How well do first-principles methods describe BaUTiO6 (P21/c)?

Volume: expt.: 15.32 Å³/atom (diffraction) | calculated: r2SCAN+U 15.49 Å³/atom; DFT-r2SCAN 15.47 Å³/atom